DFT results

According to LDA, wakefieldite-(Nd) (NdVO<sub>4</sub>) (remark: the highest of several in any direction) has a wavenumber of the LO mode at the zone centre of 961 1/cm.

At the BLYP level, RbCuZrS<sub>3</sub> in Cmcm shows an atomic volume of 24.7 Å³/atom.

In the lab, Ga4SnSe7 (Pc) shows a volume of 26.25 Å³/atom (293 K, diffraction). According to rev-vdW-DF2, Ga<sub>4</sub>SnSe<sub>7</sub> in Pc has an atomic volume of 26.9 Å³/atom.

In experiments on Rb2Zn3(SeO3)4 (P21/c), the volume is 17.32 Å³/atom (293 K, diffraction). At the revTPSS level, Rb<sub>2</sub>Zn<sub>3</sub>(SeO<sub>3</sub>)<sub>4</sub> in P2<sub>1</sub>/c shows an atomic volume of 18.6 Å³/atom.